| formula | space group | case | method | formation energy from the elements [eV per atom] | experiment |
|---|---|---|---|---|---|
| BaGaSn | P3m1 | - | r2SCAN+rVV10 | -0.68 | - |
| ThRhAs | Pnma | - | GGA-PBE | -1.18 | - |
| potassium perrhenate (KReO4) | I4_1/a | - | GGA-PBE | -1.95 | formation enthalpy = -1104 kJ/mol, or -1.907 eV/atom (298 K) |
| Ta2WMoC3 | R3m | no spin | r²SCAN | -0.41 | - |
| LiLuOF2 | P21/c | - | GGA-PBEsol | -3.48 | - |
| ThSc2Hf6 | C2/m | no spin | r²SCAN | 0.07 | - |
| KBaAs | P63/mmc | - | optB86b-vdW | -0.88 | - |
| LiBaPdPb2 | P4/nmm | - | r²SCAN | -0.54 | - |
| magnesium sulfide (MgS) | R3m | - | r²SCAN | -1.50 | MgS (Fm-3m): formation enthalpy = -346 kJ/mol (298.15 K) |
| LiBaBr3 | P-62c | - | r²SCAN | -2.18 | - |
| CrXeF6 | P2_1/c | - | r2SCAN+U+rVV10 | -1.88 | - |
| KMg4Bi3 | Cmcm | - | GGA-PBE | -0.34 | - |
| rutile lead dioxide | - | - | HSE | -0.75 | formation enthalpy = -274 kJ/mol (298 K) |
| germanium arsenide (GeAs) | P6_3mc | - | r2SCAN+D4 | 0.02 | - |
| Fe2O(PO4) | C2/c | - | HSE | -2.06 | - |
| Tl4PbO3 | P3m1 | - | r²SCAN | -0.73 | - |
| Li2Fe2WO8 | P1 | - | r2SCAN+U | -1.81 | - |
| CsThBrCl3F | Pnma | - | r2SCAN+rVV10 | -2.73 | - |
| Li2NiH4 | I4/mmm | - | r²SCAN | -0.34 | - |
| cobalt chloride (CoCl2) | P4_2/nmc | - | r2SCAN+rVV10 | -1.02 | CoCl2 (R-3m): formation enthalpy = -313 kJ/mol, or -1.08 eV/atom (298 K, assessed thermochemical data) |
| GdGaI | P-3m1 | - | r2SCAN+rVV10 | -1.20 | - |
| Fe3RuSi4 | Im-3m | - | r²SCAN | -0.30 | - |
| Na3UN3 | Pm-3m | - | GGA-PBE | -0.51 | - |
| CrNiAs | Pnma | - | GGA-PBE | -0.22 | - |
| Li3Ni4NbO8 | C2/m | - | r2SCAN+U | -1.91 | - |
| CsZnAsS4 | I-4 | - | r2SCAN+rVV10 | -0.71 | - |
| ThCN | C2/m | non-spin-polarized | r²SCAN | -1.14 | - |
| CoSbS | P213 | - | r2SCAN+rVV10 | -0.39 | - |
| LiCu2PS4 | I-42m | - | HSE | -0.63 | - |
| CsCuF3 | Cmcm | - | r²SCAN | -2.29 | - |
| NiMn2Cl6 | P2/m | - | r2SCAN+U | -1.42 | - |
| Ni5SnAsP3 | Cmc21 | no spin | r²SCAN | -0.38 | - |